crystal & symmetry & system & experiment & theory & remark & result \\
\hline
rhombohedral Cr2Se3 & R-3 & -2% biaxial strain in the (0001) plane & unstrained Cr2Se3 (R-3): ordered moment = 2.6 μB (for Cr, 6.5 K, quoted from the magnetic structure study of Adachi et al.) & r²SCAN & - & average DOS within approximately ±0.2 eV of the Fermi level 0.073 states/eV per atom; spin polarization near E$_{F}$ 94.70 %; highest spin moment of any atom 3.176 μB \\
YCu2Sb & P63/mmc & - & - & PET-OMat-S (machine-learned potential) & - & formation energy -0.5 eV atom⁻¹ \\
InN$_{2}$V$_{7}$ & P4/mmm & - & - & GGA-PBEsol & - & formation energy -0.5 eV atom⁻¹ \\
AlPRb & C2/m & - & - & SCAN & - & calculated E$_{gap}$ 0.9 eV \\
AcBa$_{2}$Cl$_{2}$LaO$_{4}$ & Amm2 & - & - & MACE-MPA-0 (machine-learned potential) & - & softest optical mode frequency at q = 0 (negative if unstable) -46.98 cm⁻¹ \\
CGaRu$_{3}$ & Pm$\bar{3}$m & lattice parameters set to Co$_{3}$GaC values & - & r2SCAN+rVV10 & - & average DOS within approximately ±0.2 eV of the Fermi level 0.625 states/eV per atom \\
CuF$_{6}$Rb & R$\bar{3}$ & - & - & PET-MAD-S 1.6+D3(BJ) (machine-learned potential) & without LO-TO splitting & highest Γ-point phonon frequency 672 cm⁻¹ \\
O$_{7}$SnSr$_{3}$Ti & I4mm & - & - & HSE & - & lattice constant a 3.984 angstrom; unit cell dimension c 20.42 angstrom; theoretical density 5.548 g/cm3; mean nearest-neighbour distance 2.119 angstrom \\
Ge$_{3}$Hf$_{4}$Si$_{5}$ & Cm & - & - & revTPSS & doubtful: it includes the strain energy of another functional's geometry & formation energy -0.7 eV atom⁻¹ \\
Pb$_{7}$SSe$_{5}$Te & R3m & uniaxially strained by +1.5% along [0001] & - & optPBE-vdW & - & calculated E$_{gap}$ 0.4 eV \\
GeLuSi & Cmcm & lattice parameters set to YGeSi values & - & LDA+U & - & calculated E$_{gap}$ 0.0 eV \\
Co$_{4}$FeGa$_{2}$Mn & R3m & under biaxial strain of +1.2% in the (11$\bar{2}$0) plane & - & MACE-MPA-0 (machine-learned potential) & - & E(ε) − E(0) 3.753 meV atom⁻¹; average in-plane stress (σ$_{xx}$ + σ$_{yy}$)/2 (tensile > 0) 4.097 GPa \\
alpha-Cr$_{2}$Ti & - & external pressure of 4 GPa & - & GGA-PBEsol & - & average DOS within approximately ±0.2 eV of the Fermi level 0.538 states/eV per atom \\
O$_{3}$PdTe & P2$_{1}$/m & under biaxial strain of -1% in the (001) plane & - & r2SCAN+rVV10 & - & longest Te bond length in the first coordination shell 1.962 angstrom; ε$_{zz}$ (z normal to the (001) plane) 0.823 % \\
As$_{2}$Mg & Cmce & - & - & GGA-PBEsol & - & average volume per atom 21 Å3/atom \\
CaInCuS3 & Cmcm & - & - & BEEF-vdW & - & average volume per atom 20 Å3/atom \\
BrCdCl$_{2}$Rb & P4/mmm & - & - & GGA-PBEsol & without LO-TO splitting & highest Γ-point phonon frequency 243 cm⁻¹ \\
Se$_{2}$Si & P$\bar{3}$m1 & - & Se2Si (phase not stated): formation enthalpy = -177.6 kJ/mol, or -0.6136 eV/atom (single crystal, 298.15 K, fluorine combustion calorimetry) & MACE-MPA-0 (machine-learned potential) & doubtful: it includes the strain energy of another functional's geometry & formation energy -0.3 eV atom⁻¹ \\
F$_{6}$ReSr & R$\bar{3}$m & - & - & HSE & - & formation energy -3.0 eV atom⁻¹ \\
BaFeO$_{6}$Se & P312 & - & - & rSCAN & - & magnetization M 0.2 μB/atom \\
Al$_{2}$GaN$_{4}$Sc & Cmmm & - & - & WC & - & calculated lowest direct band-gap energy E$_{dir}$ 2.232 eV \\
SbZn$_{2}$Zr & I$\bar{4}$m2 & - & - & GGA-PBEsol & without LO-TO splitting & highest Γ-point phonon frequency 207 cm⁻¹ \\
Sn$_{3}$Te$_{4}$ & C2/m & external pressure of 4.5 GPa & - & r²SCAN & - & average volume per atom 30 Å3/atom \\
Ge$_{4}$Se$_{3}$Te & Pm & uniaxially strained by -0.8% along [010] & - & r2SCAN+rVV10 & - & average volume per atom 25 Å3/atom \\